NiPtCd$_2$Al$_8$ (space group P2/m) was studied in PBEsol, where its calculated band gap equals 0.0 eV.

Within PBEsol, ordered Ta$_{0.6}$Nb$_{0.4}$Ru (space group P4/mmm) (under biaxial strain of -3% in the (110) plane, other dimensions fixed) is found to have a calculated band gap of 0.0 eV.

Within PBE+D3(BJ), ordered Hf$_{0.5}$Zr$_{0.5}$Cl$_4$ (space group P2) is found to have a calculated band gap of 3.6 eV.

Within PBE, tin dioxide (space group P4$_2$/nmc) is found to have a calculated band gap of 1.0 eV. Experimentally, SnO2 (P42/mnm) has a band gap of 3.7 eV (n-type).

Ge3S2Te (space group P-3m1) was studied in r2SCAN, where its calculated band gap equals 0.2 eV.

Ti$_2$MnCo (space group P4/mmm) was studied in PBEsol, where its calculated band gap equals 0.0 eV.

Within HSE06@PBE, Cs2Tl2I3Cl3 (space group R3m) (-1% biaxial strain in the (0001) plane) is found to have a calculated band gap of 1.0 eV.

wurtzite copper(I) chloride (uniaxial strain ∥ [11-20]: -3%, transverse dimensions constant) was studied in GFN1-xTB (tight binding), where its calculated band gap equals 1.8 eV. Experiment gives unstrained CuCl (F-43m) a band gap of 3.4 eV.

ordered Sn$_{0.75}$Ge$_{0.25}$Se$_2$ (space group P2/m) was studied in HSE06@PBE, where its calculated band gap equals 0.6 eV.

Within LAK, ordered Ge$_{1.5}$Sn$_{1.5}$N$_4$ (space group P-6) is found to have a calculated band gap of 1.5 eV.

ordered WSe$_{0.5}$Te$_{1.5}$ (space group P3m1) was studied in GW (G0W0 from PBEsol), where its calculated band gap equals 0.9 eV.

Within LDA, PbTi2SnO6 (space group P4/mmm) is found to have a calculated band gap of 1.2 eV.

Within PBEsol+D3(BJ), BAl2NP2 (space group P3m1) is found to have a calculated band gap of 0.0 eV.

cubic perovskite potassium tantalate (under biaxial strain of -3% in the (001) plane, other dimensions fixed) was studied in r2SCAN, where its calculated band gap equals 2.7 eV. Experimentally, unstrained KTaO3 (perovskite, Pm-3m) has a band gap of 3.5 eV (approximate).

Within B3LYP, α-CsSnI3 (space group Pm-3m) is found to have a calculated band gap of 1.5 eV.

Within HSE06, ZrO2 (space group P42/nmc) (+3% biaxial strain in the (001) plane, other dimensions held) is found to have a calculated band gap of 5.1 eV. As measured, unstrained ZrO2 (tetragonal, P42/nmc) has a band gap of 5.8 eV.

Within HSE06, HfZr2TiO8 (space group Pmm2) is found to have a calculated band gap of 4.3 eV.

2H-WSe2 (space group P63/mmc) (-4.5% uniaxial strain along [0001], other dimensions held) was studied in HSE06@PBE, where its calculated band gap equals 1.0 eV. Experimentally, unstrained WSe2 (2H, P63/mmc) has a band gap of 1.2 eV (bulk, indirect).

cubic barium titanate was studied in HSE03, where its calculated band gap equals 2.9 eV. Experimentally, it has a band gap of 3.41 eV (thermal gap from high-temperature equilibrium conductivity (above 600 C), conductivity minimum vs PO2).

Within PBE+D3(BJ), TaWS$_2$Se$_2$ (space group P3m1) ((0001) plane strained biaxially by -2.4%) is found to have a calculated band gap of 0.0 eV.

Within r2SCAN+rVV10, FeSe (space group Cmme) (+3% uniaxial strain along [010], other dimensions held) (remark: doubtful: so small a gap may close between the k-points) is found to have a calculated band gap of 0.1 eV.

Within PBEsol, TiWPtCu (space group P4mm) is found to have a calculated band gap of 0.0 eV.

Within HSE06@PBE, ordered Ga$_{0.4}$Al$_{0.6}$P$_{0.4}$As$_{0.6}$ (space group Cm) is found to have a calculated band gap of 2.1 eV.

Within PBEsol+SOC, InAgO (space group P4/mmm) is found to have a calculated band gap of 0.0 eV.

Within MS2, Sr$_2$GaNbO$_6$ (space group P4/mmm) is found to have a calculated band gap of 1.0 eV. In experiments on Sr2GaNbO6 (I4/m), the band gap is 3.8 eV (powder, diffuse reflectance).

ordered Cd$_{0.5}$Hg$_{0.25}$Zn$_{0.25}$S (space group P3m1) (ordering with P3m1 symmetry, 40% of pairs unlike) was studied in revPBE, where its calculated band gap equals 0.8 eV.

ordered Ge$_{0.5}$Sn$_{0.25}$Si$_{0.25}$O$_2$ (space group Pm) ((001) plane strained biaxially by -1%) was studied in HSE06@PBE, where its calculated band gap equals 3.8 eV.

Within r2SCAN, 2H-copper gallium oxide (space group P6$_3$/mmc) ((0001) plane strained biaxially by -1%) is found to have a calculated band gap of 1.4 eV. As measured, unstrained CuGaO2 (phase not stated) has an optical gap of 3.6 eV (direct absorption edge, at F and L points).

Within LAK, zirconium nitride (space group P6$_3$/mmc) (initial structure: wurtzite) is found to have a calculated band gap of 0.0 eV. As measured, ZrN (Fm-3m) has a band gap of 0 eV (a metal, no gap).

Within WC, ordered Zr$_{0.5}$Hf$_{0.5}$Si$_2$ (space group C2/m) (cell parameters taken from ZrTiSi$_4$) is found to have a calculated band gap of 0.0 eV.

zinc-blende InP (space group F-43m) was studied in r2SCAN+D3(BJ), where its calculated band gap equals 1.1 eV. As measured, InP (F-43m) has a band gap of 1.35 eV (cubic (-43m)).

magnesium metastannate (space group R32) was studied in r2SCAN+rVV10, where its calculated band gap equals 3.0 eV. Experimentally, MgSnO3 (phase not stated) has an optical gap of 3.38 eV (film, direct allowed, spray-deposited from 1:1 Mg:Sn solution, annealed at 500 C, Tauc plot).